Calculated properties

1. tetragonal Ag2AlBS4 in I-4, +1.5% (001) biaxial strain, out-of-plane dimension fixed: PBEsol (remark: without LO-TO splitting) top zone-centre optical mode 592 cm⁻¹
2. GeSi3 in Cmcm: PBEsol (remark: without LO-TO splitting) top zone-centre optical mode 486 cm⁻¹; vs measured: Si0.75Ge0.25 (diamond-type random alloy, Fd-3m): highest zone-centre phonon 502 cm⁻¹ (film, 300 K, Raman scattering)
3. C16 RhZr2: LDA (VWN) electronic DOS in a window of about ±0.4 eV centered on the Fermi energy 1.247 states/eV per atom
4. tetragonal CaLa2Hg3 in P4/mmm: SevenNet-0 (machine-learned potential) min. optical phonon freq. at Γ (imag. as negative) 31.80 cm⁻¹
5. orthorhombic W2VSi2Ge in Cmmm, with the lattice vectors of Ti2VSi2Ge: vdW-DF-cx computed energy band gap 0.00 eV
6. hexagonal Cd2CoSn in P6_3/mmc: mTASK electronic DOS in a window of about ±0.2 eV centered on the Fermi energy 0.320 states/eV per atom
7. Hg2Al3GaSe4 in Cm: r2SCAN direction-averaged hole mass mh (harmonic mean) 0.582 m_0, highest Γ-point phonon frequency of the simulation cell 454.3 cm⁻¹, mixing energy relative to HgGa2Se2 and HgAl2Se2 in the C2/m structure -5.788 meV atom⁻¹
8. hexagonal yttrium disilicide in P6/mmm, uniaxially strained by -0.8% along [0001]: LDA (remark: without LO-TO splitting) top zone-centre optical mode 422 cm⁻¹
9. stannite Cu2CdGeSe4 in I-42m, -3.6% biaxial strain in the (001) plane: evGW0@r2SCAN computed energy band gap 0.47 eV; vs measured: unstrained Cu2CdGeSe4 (stannite, I-42m): band gap 1.29 eV (300 K, indirect)
10. orthorhombic Zr3VN4 in Pmm2: PBEsol Debye temperature from elastic constants 658.3 K
11. orthorhombic Nb3W2Mo in Amm2: r2SCAN electronic DOS in a window of about ±0.2 eV centered on the Fermi energy 0.643 states/eV per atom, Drude plasma energy ħω_p averaged over directions 7.581 eV, bulk resistivity × MFP, directional mean 7.263 10⁻¹⁶ Ω m²
12. hcp aluminum, uniaxially strained by -1.6% along [0001]: GW (G0W0@PBEsol) Fermi-surface average of vF 14.71 10⁵ m/s